DFT results

* Mo2Ir3Rh3 in P-6m2, Cu substitutional on Ir (Cu_Ir), 1-in-9 replacement: LDA (remark: doubtful: it includes the strain energy of another functional's geometry) energy of substitution 1.1 eV
* Ag2PdSn(11-20) in P-6m2, 7.5 Å slab: r2SCAN surface energy per unit area 0.6 J/m²
* Cu2Sb2Se5, neutral Se-on-Cu antisite defect (Se_Cu) in a sheet, 36-atom simulation cell, with respect to the elemental phases: r2SCAN+SOC (remark: doubtful: it includes the strain energy of another functional's geometry) energy of formation 0.9 eV
* PbCd3Se3Te in Pmm2, As substituting for Te, 1 in 4: MVS calculated largest energy gap near the Fermi level 1.979 eV, calculated occupied-unoccupied gap 0.000 eV
* Nb3MoWAl in Cm: HSE06 cell volume per atom 17 A^3/atom
* RbCrSe2(11-20) in P-3m1, 7.6 Å slab: PBEsol net magnetization 0.8 μ_B/atom
* TaNbO5 in C2, N substitutional on O (N_O) (site 2 of 6), with 10% nitrogen: r2SCAN length of lattice vector a 12.96 Å, lattice parameter b 4.888 Å, cell parameter along the c axis 5.567 Å, avg. dopant–NN distance (2 neighbors) 1.984 Å, relative change in mean atomic volume 1.539 %
* In4GaP4As(100) in Imm2, 8.2 Å slab: r2SCAN electron affinity (EA) 3.9 eV
* TiV2C2, (11-20) film, ~7 Å thick, indexed on the ordered crystal's axes, outermost Ti replaced by Cr: PBEsol work function 4.0 eV
* Hf2VN3(10-10) in P-3m1, 5.4 Å slab: r2SCAN+SOC (remark: doubtful) work function 3.5 eV
* CsCl-type TiCo, Mo substitutional on Ti (Mo_Ti), 1-in-16 replacement: r2SCAN energy of substitution 1.0 eV
* Ba2MnPt3Sn4 in P-4m2, neutral Sn vacancy defect (v_Sn) (site 2 of 3), 30-atom supercell: r2SCAN mean radial displacement of the defect's first coordination shell (positive outward) 0.129 Å, max. displacement of host atoms 0.180 Å
* Cu2SiGeO6 in Pmm2: SOGGA average DOS within approximately ±0.4 eV of the Fermi level 0.409 states/eV per atom
* CuInSn2(110) in P4/mmm, 6.8 Å slab: AM05 work function 4.0 eV
* Hf3Se4Te2 in C2/m, sheet, 2L: r2SCAN+D3(BJ) electron affinity (EA) 4.9 eV
* Li3PS4 in Pmn21, I substituting for S (site 2 of 3), 1 in 16: rMS-RPBEl (remark: doubtful: it includes the strain energy of another functional's geometry) energy of substitution 1.5 eV
* TiGaF6 in R-3, neutral Cu at an interstitial site (Cu_i), 32-atom simulation cell, with respect to the elemental phases: PET-OMat-S (machine-learned potential) energy of formation 2.8 eV
* NiCu2Al in I4/mmm, Ge substituting for Al, 11.1% Ge: LDA average DOS within approximately ±0.4 eV of the Fermi level 0.430 states/eV per atom
* Pd2CuSn in P4/mmm, neutral Pd vacancy defect (v_Pd) (next to 4 Cu, 4 Pd and 4 Sn), 32-atom simulation cell, with respect to the elemental phases: PET-OMat-S (machine-learned potential) energy of formation 1.3 eV
* FeIrB(010) in Fdd2, 9.7 Å slab: r2SCAN average DOS within approximately ±0.2 eV of the Fermi level 0.479 states/eV per atom, spin polarization P close to the Fermi level -40.89 %, maximum local spin moment 3.078 μB
* Zn2Cu3NiSe8 in Imm2: PET-OMat-S (machine-learned potential) cell volume per atom 20 A^3/atom
* Pb2Sn2SeTe3 in C2/m: r2SCAN+rVV10+SOC calculated energy band gap 0.0 eV
* BiNbO4 in P-1, Ta substitutional on Nb (Ta_Nb) (site 2 of 2), 1-in-4 replacement: HSE06 (remark: doubtful: it includes the strain energy of another functional's geometry) energy of substitution -0.7 eV
* LaPdZn2Si(100) in Imm2, 8.5 Å slab: rev-vdW-DF2 (remark: doubtful: it includes the strain energy of another functional's geometry) surface energy per unit area 1.3 J/m²
* ordered Hf0.875Ti0.125C in P4/mmm, P substitutional on C (P_C) (site 1 of 4), 1-in-16 replacement: PET-MAD-S 1.6 (machine-learned potential) energy of substitution 0.4 eV
* TiCuNi4 in R3m: r2SCAN average DOS within approximately ±0.4 eV of the Fermi level 1.028 states/eV per atom, Voigt–Reuss–Hill shear modulus 94.30 GPa, aggregate Young's modulus Y (VRH) 244.8 GPa, mixing energy relative to TiCu5 and TiNi5 in the F-43m structure 5.173 meV/atom, Poisson's ratio (Voigt–Reuss–Hill average) 0.298, longitudinal acoustic velocity (polycrystalline average) 6.300 km s⁻¹
* Y2Sb(100) in P4/nmm, 11.0 Å slab: LDA average DOS within approximately ±0.2 eV of the Fermi level 1.142 states/eV per atom
* Hf2Nb2CN2 in Imm2: HSE06 average DOS within approximately ±0.4 eV of the Fermi level 0.309 states/eV per atom
* BaS2 in C2/c: r2SCAN length of lattice vector a 9.350 Å, lattice parameter b 4.781 Å, cell parameter along the c axis 9.066 Å [observed: a = 9.299, b = 4.736, c = 8.993 Å (diffraction, on the paper's own axes)]
* Ni6CuIn5 in P-6m2, Ga substitutional on In (Ga_In) (site 2 of 4), 1-in-15 replacement: BEEF-vdW average DOS within approximately ±0.4 eV of the Fermi level 0.576 states/eV per atom
* ThCuAsO in P4/nmm, Y substitutional on Th (Y_Th), 1-in-8 replacement: SevenNet-0 (machine-learned potential) energy of substitution 0.5 eV
* Ba2Ag, (100) film, approximately 12 Å thick, with Cd on the outermost Ag sites: r2SCAN work function 2.7 eV